In5P3Bi2 in No. 119 (same cell size and shape as In5P3Sb2) was studied in DFT (PBEsol), where its isotropic shear modulus μ (Hill approximation) equals 18.68 GPa, its E_Hill equals 50.79 GPa, its C11 equals 96.43 GPa, its C12 equals 34.96 GPa, its C13 equals 50.40 GPa and its C33 equals 77.96 GPa.

Within DFT-LDA, GaAlP2 in P3m1 is found to have an isotropic shear modulus μ (Hill approximation) of 49.31 GPa, an E_Hill of 124.3 GPa, a C11 of 158.7 GPa, a C12 of 56.82 GPa and a C13 of 40.87 GPa.

Within PET-MAD-S 1.6 (machine-learned potential), SnTa4C3Ge2 in P3m1 (remark: doubtful: it relaxed to a cell whose proportions differ from the given one's by over 8%) is found to have an isotropic shear modulus μ (Hill approximation) of 26.92 GPa, an E_Hill of 75.83 GPa, a C11 of 162.2 GPa, a C12 of 98.68 GPa, a C13 of 140.0 GPa and a C33 of 239.3 GPa.

CdGa2O4 in No. 82 was studied in MACE-MPA-0 (machine-learned potential), where its isotropic shear modulus μ (Hill approximation) equals 27.82 GPa, its E_Hill equals 73.87 GPa, its C11 equals 104.2 GPa, its C12 equals 65.34 GPa, its C13 equals 59.94 GPa and its C33 equals 76.70 GPa.

GaAlN2 in No. 123 was studied in DFT (PBE), where its isotropic shear modulus μ (Hill approximation) equals 172.3 GPa, its E_Hill equals 414.7 GPa, its C11 equals 517.5 GPa, its C12 equals 15.86 GPa and its C13 equals 166.2 GPa.

Within PET-OMat-S (machine-learned potential), TaVMo2P4 in No. 25 is found to have an isotropic shear modulus μ (Hill approximation) of 123.4 GPa, an E_Hill of 304.4 GPa, an isotropic Poisson ratio (VRH) of 0.234, a longitudinal wave velocity of the polycrystalline aggregate of 6.744 km/s, a polycrystalline transverse sound velocity of 3.975 km/s and a θD from the mean sound velocity of 537.1 K.

SnSi5C2Ge4 in No. 8 was studied in PET-MAD-S 1.6 (machine-learned potential), where its isotropic shear modulus μ (Hill approximation) equals 62.72 GPa, its E_Hill equals 154.7 GPa, its isotropic Poisson ratio (VRH) equals 0.234, its empirical Vickers hardness estimate equals 9.470 GPa, its longitudinal wave velocity of the polycrystalline aggregate equals 6.413 km/s and its polycrystalline transverse sound velocity equals 3.781 km/s.

Within PET-OMat-S (machine-learned potential), Mg2Co3Ni3C2 in No. 115 is found to have an isotropic shear modulus μ (Hill approximation) of 80.34 GPa, an E_Hill of 210.2 GPa, a C11 of 342.4 GPa, a C12 of 103.8 GPa, a C13 of 103.2 GPa and a C33 of 337.0 GPa.

Within SevenNet-0 (machine-learned potential), SnGeN2 in P21/c is found to have an isotropic shear modulus μ (Hill approximation) of 16.05 GPa, an E_Hill of 41.55 GPa, an isotropic Poisson ratio (VRH) of 0.295, a longitudinal wave velocity of the polycrystalline aggregate of 3.183 km/s, a polycrystalline transverse sound velocity of 1.718 km/s and a θD from the mean sound velocity of 223.1 K.

Within PET-OMat-S (machine-learned potential), Mg4Cu4S5Se3 in R3m is found to have an isotropic shear modulus μ (Hill approximation) of 8.35 GPa, an E_Hill of 23.93 GPa, a C11 of 79.91 GPa, a C12 of 51.27 GPa, a C13 of 43.53 GPa and a C33 of 92.44 GPa.

HfNbCo2Si2 in No. 26 was studied in SevenNet-0 (machine-learned potential), where its isotropic shear modulus μ (Hill approximation) equals 55.07 GPa and its E_Hill equals 151.5 GPa.

Mg2MoN2F in No. 187 was studied in PET-MAD-S 1.6 (machine-learned potential), where its isotropic shear modulus μ (Hill approximation) equals 60.77 GPa, its E_Hill equals 162.4 GPa, its C11 equals 297.0 GPa, its C12 equals 78.94 GPa, its C13 equals 86.38 GPa and its C33 equals 405.4 GPa.

Within SevenNet-l3i5 (machine-learned potential), NbSeF2 in No. 123 is found to have an isotropic shear modulus μ (Hill approximation) of 39.90 GPa, an E_Hill of 105.3 GPa, a C11 of 249.3 GPa, a C12 of 5.97 GPa, a C13 of 15.64 GPa and a C33 of 312.0 GPa.

Within MACE-MPA-0 (machine-learned potential), perovskite RbMnF3 in Pm-3m (remark: not the ground state) is found to have an isotropic shear modulus μ (Hill approximation) of 30.66 GPa, an E_Hill of 77.45 GPa, a C11 of 94.11 GPa, a C12 of 34.66 GPa, a C44 of 31.30 GPa and an isotropic Poisson ratio (VRH) of 0.263. Measurements on RbMnF3 (Pm-3m) find a shear modulus of 34.1 GPa (cubic perovskite, 295 K, Hill average of single-crystal elastic constants, ultrasonic pulse), a C11 of 117.4 GPa (single crystal, 300 K, sound velocity), a C12 of 42.2 GPa (single crystal, 300 K, sound velocity), a C44 of 31.93 GPa (300 K, continuous-wave ultrasonic transmission) and a Poisson's ratio of 0.283 (perovskite (cubic), 295 K, Hill average from single-crystal constants, ultrasonic pulse).

Within SevenNet-l3i5 (machine-learned potential), Cs3P in No. 225 (under 2 GPa) is found to have an isotropic shear modulus μ (Hill approximation) of 7.11 GPa, an E_Hill of 19.39 GPa, a C11 of 26.27 GPa, a C12 of 22.25 GPa, a C44 of 15.38 GPa and an isotropic Poisson ratio (VRH) of 0.363.

Within PET-MAD-S 1.6 (machine-learned potential), Ga4AlSb5 in No. 119 is found to have an isotropic shear modulus μ (Hill approximation) of 27.53 GPa, an E_Hill of 69.56 GPa, a C11 of 90.97 GPa, a C12 of 18.89 GPa, a C13 of 36.85 GPa and a C33 of 74.17 GPa.

Mn2ZnS3 in No. 12 (C2/m-ordered) was studied in PET-OMat-S (machine-learned potential) (remark: not the ground state), where its isotropic shear modulus μ (Hill approximation) equals 37.19 GPa, its E_Hill equals 93.53 GPa, its highest zone-center phonon frequency of the computed cell equals 261.1 1/cm, its relative energy E_rel (reference: Immm ordering) equals 1.033 meV/atom, its isotropic Poisson ratio (VRH) equals 0.257 and its longitudinal wave velocity of the polycrystalline aggregate equals 5.104 km/s.

Within SevenNet-0 (machine-learned potential), K2AgCoF6 in No. 225 is found to have an isotropic shear modulus μ (Hill approximation) of 9.71 GPa, an E_Hill of 27.06 GPa, a C11 of 70.06 GPa, a C12 of 28.15 GPa and a C44 of 5.47 GPa.

rock salt YN in No. 225 was studied in DFT (PBEsol), where its isotropic shear modulus μ (Hill approximation) equals 129.0 GPa, its E_Hill equals 309.3 GPa, its C11 equals 348.6 GPa, its C12 equals 82.55 GPa and its C44 equals 126.4 GPa.

Zr2CO in No. 227 was studied in SevenNet-0 (machine-learned potential), where its isotropic shear modulus μ (Hill approximation) equals 79.30 GPa, its E_Hill equals 209.2 GPa, its highest zone-center phonon frequency of the computed cell equals 567.5 1/cm and its relative energy E_rel (reference: R-3m ordering) equals 6.582 meV/atom.

Within SevenNet-0 (machine-learned potential), PdSb3 in No. 204 is found to have an isotropic shear modulus μ (Hill approximation) of 12.26 GPa, an E_Hill of 34.58 GPa, a C11 of 87.29 GPa, a C12 of 52.35 GPa, a C44 of 9.65 GPa and an isotropic Poisson ratio (VRH) of 0.410.

wurtzite BN was studied in DFT (PBE), where its isotropic shear modulus μ (Hill approximation) equals 383.1 GPa, its E_Hill equals 856.5 GPa, its C11 equals 926.7 GPa, its C12 equals 129.3 GPa and its C13 equals 58.47 GPa. Measurements on BN (cubic, F-43m) find a shear modulus of 409 GPa. Measurements on BN (hexagonal, P63/mmc) find a Young's modulus of 35 GPa (ceramic, hot-pressed, perpendicular direction).

SnSi11 in No. 146 (same cell size and shape as GeSi11) was studied in DFT-LDA, where its isotropic shear modulus μ (Hill approximation) equals 57.83 GPa, its E_Hill equals 146.6 GPa, its C11 equals 192.9 GPa, its C12 equals 66.47 GPa and its C13 equals 50.81 GPa.

Within DFT (PBEsol), Ba4As2O in No. 139 (same cell size and shape as Ba4Sb2O) is found to have an isotropic shear modulus μ (Hill approximation) of 18.42 GPa, an E_Hill of 45.25 GPa, a C11 of 68.36 GPa, a C12 of 10.28 GPa and a C13 of 12.63 GPa.

AlPO4 in No. 82 was studied in DFT (PBE), where its isotropic shear modulus μ (Hill approximation) equals 24.03 GPa, its E_Hill equals 52.02 GPa, its C11 equals 66.34 GPa, its C12 equals -26.13 GPa and its C13 equals 14.04 GPa. Experimentally, AlPO4 (berlinite, P3121) has a shear modulus of 33 GPa (single crystal, 298 K, isotropic average).

Within EAM (force field), Co4Ag3Al7 in P3m1 (remark: doubtful: it relaxed to a cell whose proportions differ from the given one's by over 8%) is found to have an isotropic shear modulus μ (Hill approximation) of 35.71 GPa, an E_Hill of 95.60 GPa, a C11 of 174.8 GPa, a C12 of 92.10 GPa, a C13 of 62.29 GPa and a C33 of 127.0 GPa.

Nb4C3N in No. 221 (same cell size and shape as Zr4C3N) was studied in PET-OMat-S (machine-learned potential), where its isotropic shear modulus μ (Hill approximation) equals 110.6 GPa, its E_Hill equals 269.1 GPa, its C11 equals 309.6 GPa, its C12 equals 82.44 GPa and its C44 equals 108.7 GPa.

ZrMoN2 in No. 187 was studied in PET-OMat-S (machine-learned potential), where its isotropic shear modulus μ (Hill approximation) equals 82.98 GPa, its E_Hill equals 222.3 GPa, its C11 equals 352.3 GPa, its C12 equals 241.9 GPa, its C13 equals 111.7 GPa and its C33 equals 442.4 GPa.

Within DFT (PBEsol), Ge9Si in No. 119 is found to have an isotropic shear modulus μ (Hill approximation) of 50.83 GPa, an E_Hill of 122.9 GPa, a C11 of 145.6 GPa, a C12 of 19.71 GPa and a C13 of 45.98 GPa.

Within PET-OMat-S (machine-learned potential), RuCoPtSi6 in I4mm is found to have an isotropic shear modulus μ (Hill approximation) of 39.66 GPa, an E_Hill of 109.7 GPa, a C11 of 212.8 GPa, a C12 of 103.9 GPa, a C13 of 144.5 GPa and a C33 of 199.3 GPa.

beta-SiC was studied in DFT (PBEsol), where its isotropic shear modulus μ (Hill approximation) equals 187.1 GPa, its E_Hill equals 437.8 GPa, its relative total energy (P63mc phase taken as zero) equals 0.92 meV/atom, its isotropic Poisson ratio (VRH) equals 0.170 and its empirical Vickers hardness estimate equals 28.25 GPa. In the lab, it shows a shear modulus of 191 GPa (β), a Young's modulus of 400 GPa (β, ceramic), a Poisson's ratio of 0.192 (β, ZnS type) and a microindentation hardness of 2500 kgf/mm² (β, cubic).

Within Stillinger-Weber (force field), ZnHgS2 in P-4m2 is found to have an isotropic shear modulus μ (Hill approximation) of 21.81 GPa, an E_Hill of 59.82 GPa, a C11 of 124.0 GPa, a C12 of 52.24 GPa, a C13 of 61.60 GPa and a C33 of 99.50 GPa.